First-principles data

Task: estimate the LDA result for the point defect V_Al[0] (next to 3 As and 1 Sb) in AlGaAsSb (space group Pm) (relative to the pure elements, supercell of 32 atoms).
Answer: E_f 2.85 eV

Task: estimate the PBE+D3(BJ) result for an isolated sheet of hafnium tritelluride (HfTe3) (space group P21/m) (N = 3 layers).
Answer: DOS within ~0.2 eV of EF 0.323 states/eV per atom

Task: estimate the LDA result for the (11-20) surface of NiTeSe (space group P3m1) (9.2 Å film).
Answer: computed energy gap 0.00 eV

Task: estimate the GGA-PBEsol result for YRh3B (space group R-3m).
Answer: unit-cell parameter a 5.869 Å and length of lattice vector c 7.185 Å

Q: What does GGA-PBE give for the point defect V_Si[0] (4-fold site) in GeSi5N8 (space group R-3m) (relative to the pure elements, supercell of 28 atoms)?
A: The E_f is 9.64 eV.

Task: estimate the PW91 result for the point defect V_Se[0] (site 2 of 3) in a sheet of ZrSSe (24-site supercell) (remark: doubtful: the moment doesn't fit the electron count, so bands are partly filled on this k-mesh).
Answer: net μ_spin per cell 0.542 μ_B and highest spin magnetic moment among all atomic sites 0.109 μ_B

Task: estimate the GGA-PBEsol result for HfSi2C3 (space group Cmc21).
Answer: volume per atom 11.7 Å³/atom

Q: What does GGA-PBEsol give for the (110) surface of Mo5As4 (space group I4/m) (13.5 Å film)?
A: The work function Φ is 4.21 eV.

Task: estimate the PBE+U result for Cs2NiO2(110) (space group I4/mmm) (6.2 Å thick layer).
Answer: electron affinity (EA) 0.74 eV

Q: What does RPBE+D3 give for the (001) surface of LiAlSi (space group P4/nmm) (19.9 Å film)?
A: The surface energy is 0.58 J m-2.

Task: estimate the GGA-PBE result for Ga4AlP5 (space group Imm2).
Answer: ΔEf -0.46 eV/atom

Q: What does optB88-vdW give for indium antimonide-I?
A: The volume per atom is 36.8 Å³/atom.
Experiment gives InSb (F-43m) a volume of 33.85 Å³/atom (diffraction).

Q: What does MS2 give for ZnSiPAs(11-20) (space group R3m) (9.7 Å thick layer) (remark: doubtful: it includes the strain energy of another functional's geometry)?
A: The surface energy is 0.55 J m-2.

Task: estimate the HSE06@PBE result for a (110) film of BaS (about 11 Å thick).
Answer: computed energy gap 2.59 eV

Task: estimate the GGA-PBEsol result for RuAl2 (space group Fddd).
Answer: computed energy of the lowest unoccupied state relative to the highest occupied state 0.078 eV

Q: What does GGA-PBE give for InGaPSb(11-20) (space group P3m1) (4.3 Å thick layer)?
A: The surface energy is 0.19 J m-2.